Calculated properties

Task: estimate the rev-vdW-DF2 result for pyrite-type RuS2 [Pa-3].
Answer: theoretical least direct gap 0.76 eV
As measured, RuS2 (Pa-3) has a smallest direct gap of 1.85 eV.

Task: estimate the HSE result for Tl$_2$CdSnSe$_4$ [I-42m] (using the r2SCAN-rVV10 relaxed structure).
Answer: theoretical least direct gap 1.11 eV
In the lab, it shows a band gap of 1.39 eV (optical).